First-principles data

With rev-vdW-DF2, we obtain for SnReS4 in P2/m (at 2 GPa) an average volume per atom of 19.2 A^3/atom. Calculations on a nanosheet of SnMgO₂ (biaxial strain ε_∥ = -1%) with LDA (remark: doubtful: it relaxed to a cell whose proportions differ from the given one's by over 8%) yield an electron effective mass m* of 0.67 m_e. With r2SCAN, we obtain for HfPtSi in F-43m an electron effective mass m* of 1.02 m_e. Calculations on laffittite (AgHgAsS₃) ((001)-plane biaxial strain: +1%) with PBE+D3 yield an orientationally averaged effective hole mass (harmonic average) of 1.220 m_e. Calculations on Ge₇Si in P3m1 with PBEsol yield an incompressibility of 71 GPa. With RPBE, we obtain for ScGaSb₂ in P3m1 an orientationally averaged effective hole mass (harmonic average) of 0.167 m_e. With r2SCAN, we obtain for TaNbO₄ in Pmmm (+2.4% uniaxial deformation along [010]) a density of states N(E) averaged over approximately E_F ± 0.4 eV of 0.350 states/eV per atom and a σ_uniaxial (tensile > 0) of 11.64 GPa. Calculations on ZrReS₂Te₂ in P6̄m2 (under 1.5 GPa pressure) with rev-vdW-DF2 yield a calculated energy band gap of 0.00 eV. Calculations on a nanosheet of HfSn₂S₅Se (biaxial strain ε_∥ = +0.75%) with PBEsol yield an energy difference ΔE with respect to the unstrained lattice of 0.952 meV atom⁻¹ and a mean in-plane 2D stress (positive = tensile) of 0.628 N/m. With PBE, we obtain for CrNiAs in P6̄2m (applied [112̄0]–[11̄00] shear of +4.5%) a calculated energy band gap of 0.00 eV. With PBE0@PBE, we obtain for In₃GaO₆ in R3 ((0001)-plane biaxial strain: +1%) a calculated minimum direct energy gap of 3.324 eV. With LDA (VWN), we obtain for Al2TeSe in R3m a calculated energy band gap of 0.74 eV. Calculations on willemite-II trisilicon tetranitride with PBEsol yield an incompressibility of 260 GPa. Experimentally, Si3N4 (β, P63/m) has a bulk modulus of 234 GPa. With PBEsol, we obtain for TiRuAl2 in Fm-3m (at 4.5 GPa) (remark: doubtful) a max. atomic spin moment m_s of 0.281 μ_B. With PBE+D3(BJ), we obtain for TiSnS4 in P3m1 (remark: doubtful) an orientationally averaged effective hole mass (harmonic average) of 0.748 m_e. Calculations on corundum-type titanium sesquioxide with HSE06 yield a calculated energy band gap of 0.00 eV. Experimentally, Ti2O3 (R-3c) has a band gap of 0.2 eV (corundum, approximate, semiconducting phase below 390 K). Calculations on BST 50/50 (BaSrTi₂O₆) in Cm ((001)-plane biaxial strain: -2%) with PBE yield a calculated minimum direct energy gap of 2.464 eV. Experiment gives BaSrTi2O6 (alloy, Pm-3m) a smallest direct gap of 3.96 eV (film, optical transmittance). With PBE, we obtain for Pb3TiF10 in Pmmm a formation energy per atom of -2.58 eV per atom. With HSE06, we obtain for ScIn2AlO6 in R3 (at 5 GPa) a calculated energy band gap of 4.72 eV. With PBEsol, we obtain for YBaCuFeO₅ in P4mm (+2.4% equibiaxial strain in (001), other strain components zero) a calculated energy band gap of 0.00 eV. With PET-MAD-S 1.6 (machine-learned potential), we obtain for SnGeO₄ in P2₁/c ((001)-plane biaxial strain: +0.5%) an average volume per atom of 10.7 A^3/atom. Calculations on LuAlO3 in R32 with PBE yield a density of 7.458 g/cm³, an average nearest-neighbor distance of 2.007 angstrom, an a-axis lattice constant of 5.265 angstrom and a ⟨d⟩ from the Lu site to its 6 NNs of 2.213 angstrom. Measurements on LuAlO3 (perovskite, Pnma) find a density of 8.3 g/cm³ (single crystal, Ce-activated). Calculations on Cd₂SSe in P3m1 ((112̄0)-plane biaxial strain: -1.5%) with MACE-MPA-0 (machine-learned potential) yield an energy difference ΔE with respect to the unstrained lattice of 2.464 meV atom⁻¹ and a mean biaxial stress (tension positive) of -0.910 GPa. With optB88-vdW, we obtain for NbW in Cmmm (-1.5% uniaxial deformation along [010]) an average volume per atom of 17.0 A^3/atom. With PW91, we obtain for Ca2HfPbO6 in P4/mmm a calculated minimum direct energy gap of 1.613 eV. Calculations on wurtzite indium(III) antimonide with PBEsol yield an a-axis lattice constant of 4.600 angstrom, a lattice parameter c of 7.568 angstrom, a density of 5.666 g/cm³, an average nearest-neighbor distance of 2.822 angstrom, a shortest center-to-vertex distance in the Sb coordination polyhedron of 2.822 angstrom and a maximum first-shell bond length around antimony of 2.830 angstrom. Measurements on InSb (F-43m) find a density of 5.78 g/cm³ (300 K). Measurements on InSb (P63mc) find a = 4.571, c = 7.522 Å (nanostructure, X-ray diffraction). With PBEsol, we obtain for Al₄Sb₃P in P4̄3m an average volume per atom of 26.9 A^3/atom. Calculations on tantalum(IV) selenide (TaSe₂) in P6₃/mmc with LDA (remark: doubtful: it includes the strain energy of another functional's geometry) yield a formation energy per atom of -0.84 eV per atom. With r2SCAN, we obtain for a nanosheet of NbWTe₄ (biaxial strain ε_∥ = +3%) (remark: doubtful: the average over energy may be far from the value at the Fermi level itself, and can even change the other way) a density of states N(E) averaged over approximately E_F ± 0.2 eV of 0.568 states/eV per atom. Calculations on SrCaTe₂ in R3̄m with LDA yield a formation energy per atom of -1.74 eV per atom. Calculations on Ba₂TiSnO₆ in Pmm2 with PBEsol0 yield a calculated minimum direct energy gap of 4.362 eV. With PBEsol, we obtain for WMoN2 in Pmm2 (-0.75% uniaxial strain along [010]) a calculated energy band gap of 0.00 eV.